Computed values

DFT (r2SCAN) gives Zr7Sn2C6 in P-3m1 a crystal density of 6.90 g/cm^3, an energy above the convex hull of competing phases of 41 meV atom⁻¹, a cohesive energy per atom of 7.01 eV per atom and a DOS at the Fermi level of 0.23 per eV per atom.
DFT (PBEsol) gives a (001) slab of CsSc2ZrTe2 in P4/mmm a specific surface energy of 0.22 J m⁻².
DFT (r2SCAN) gives Li2HfO3 in C2/c a rigidity modulus of 69 GPa and a Young's modulus (Y) of 173 GPa.
DFT (PBEsol) gives LaY3Hf2Ta2N10 in Pm an E_form of -1.61 eV per atom.
DFT (r2SCAN) gives YNi in Cmcm a magnetic moment per atom of 0.00 μ_B/atom.
hybrid DFT (HSE06) gives AgZnBeAlTe4 in P222 a theoretical energy band gap of 1.78 eV.
DFT (r2SCAN) predicts that LiNi16Si24Te8 in R-3m has a bulk elastic modulus of 49 GPa.
DFT (r2SCAN) gives calcium pyroarsenate (Ca2As2O7) in Pnma a rigidity modulus of 36 GPa and a Young's modulus (Y) of 92 GPa.
DFT (r2SCAN) predicts that Ta2Ir2GaAs in I-42d has an optical dielectric constant calculated with r2SCAN of 17.36.
DFT (r2SCAN) predicts that M-dysprosium tantalate has an atomic volume of 12.2 Å3/atom. As measured, DyTaO4 (P2/c) has a volume of 12.36 Å³/atom (diffraction).
DFT (r2SCAN) gives Y4Al3Cr3F30 in R-3 (remark: the magnetic order is undecided) a maximum magnetic moment on an individual atom of 2.39 μ_B, a saturation magnetisation μ_0M_s of 0.06 T and a ferromagnetic stabilization energy relative to the lowest competing magnetic order of -16 meV per magnetic atom.
r²SCAN+rVV10 gives AcSc11Te12 in C2/m (NM calculation) a crystal density of 5.92 g/cm^3, a cohesive energy per atom of 4.66 eV per atom and a DOS at the Fermi level of 0.645 per eV per atom.
DFT (r2SCAN) gives GeO(SO4) in C2/c an E_form of -1.45 eV per atom.
r²SCAN+U gives LaBiMg17O20 in P21/m an atomic volume of 10.4 Å3/atom.
DFT (r2SCAN) predicts that Cr3N4 in P-3m1 has an atomic volume of 8.6 Å3/atom.
DFT (r2SCAN) gives a (010) slab of copper germanium telluride (Cu2GeTe3) in Imm2 an E_vac − EF of 4.66 eV.